First-principles data

Q: What does AM05 give for TiCuAl2 (R3m)?
A: The calculated E_gap is 0.00 eV.

Task: estimate the DFT (PBEsol) result for ordered Zr0.5Ti0.5Si2 (Amm2) ((001) biaxial strain, ε = -1.2%).
Answer: calculated E_gap 0.00 eV

Q: What does DFT (PBEsol) give for Y2Sc3N5 (C2/m) ((001) biaxial strain, ε = -1.5%)?
A: The calculated E_gap is 0.00 eV.

Task: estimate the GW (G₀W₀@PBE) result for wurtzite ZnO (P63mc).
Answer: calculated E_gap 1.89 eV
In the lab, ZnO (P63mc) shows a band gap of 3.2 eV (bulk).

Q: What does DFT (LDA) give for W2Te (P-3m1)?
A: The calculated E_gap is 0.00 eV.

Q: What does hybrid DFT (HSE06) give for ScGe2NbO6 (Amm2) ((001) biaxial strain, ε = -1%)?
A: The calculated E_gap is 4.01 eV.

Task: estimate the DFT (LDA) result for MgAuP (P-62m).
Answer: calculated E_gap 0.00 eV

Q: What does HSE06@PBE give for Hf3Si3N8 (P-6)?
A: The calculated E_gap is 3.56 eV.

Q: What does HSEsol give for GaAlO3 (R-3)?
A: The calculated E_gap is 5.90 eV.
As measured, GaAlO3 (alloy, R-3c) has a band gap of 6.45 eV (film, XPS energy-loss onset).

Task: estimate the hybrid DFT (HSE06) result for TaSTe (F-43m) (in the ReSTe lattice).
Answer: calculated E_gap 0.00 eV

Q: What does DFT (PBE) give for Sn3Ge4C (P3m1) (-2.25% biaxial strain in the (10-10) plane, other dimensions held)?
A: The calculated E_gap is 0.00 eV.

Task: estimate the DFT (r2SCAN) result for δ-TiN (under uniaxial strain of +1% in the [110] direction).
Answer: calculated E_gap 0.00 eV
When unstrained TiN (rock-salt (B1), Fm-3m) is measured, the band gap is 0 eV (a metal, no gap).

Q: What does GLLB-SC give for SiO2 (P6222)?
A: The calculated E_gap is 9.59 eV.
In experiments on SiO2 (phase not stated), the band gap is 9.0 eV (300 K).

Task: estimate the PBE0 result for ordered Sn0.25Si0.75 (P-4m2).
Answer: calculated E_gap 1.44 eV

Task: estimate the optB88-vdW result for HfZr4TiN6 (Cm) (-3.6% biaxial strain in the (100) plane, other dimensions held).
Answer: calculated E_gap 0.00 eV

Task: estimate the HSEsol result for ordered PbZr0.5Hf0.5O3 (P4mm).
Answer: calculated E_gap 3.15 eV

Q: What does HSE06@PBE give for SrSnN2 (P4/nmm) (under 20 GPa pressure)?
A: The calculated E_gap is 2.03 eV.

Task: estimate the BLYP result for Y3TlZnP4 (P-43m) (under 2 GPa pressure).
Answer: calculated E_gap 1.10 eV

Q: What does PW91 give for PbZnS2 (P-6m2)?
A: The calculated E_gap is 0.94 eV.

Task: estimate the DFT (r2SCAN) result for NiCrO4 (Cmcm) (under uniaxial strain of +0.5% in the [100] direction) (remark: doubtful).
Answer: calculated E_gap 1.15 eV

Q: What does GW (G₀W₀@PBE) give for ordered In0.5Ga0.5S0.5Se0.5 (P-3m1)?
A: The calculated E_gap is 1.42 eV.

Task: estimate the revTPSS result for CdCu3O4 (Pm).
Answer: calculated E_gap 0.00 eV

Task: estimate the HSE06@PBE result for Ag2SiTeO6 (R3).
Answer: calculated E_gap 2.22 eV

Q: What does GLLB-SC give for ordered CdS0.75Se0.25 (P3m1) ((0001) biaxial strain, ε = -0.5%)?
A: The calculated E_gap is 1.71 eV.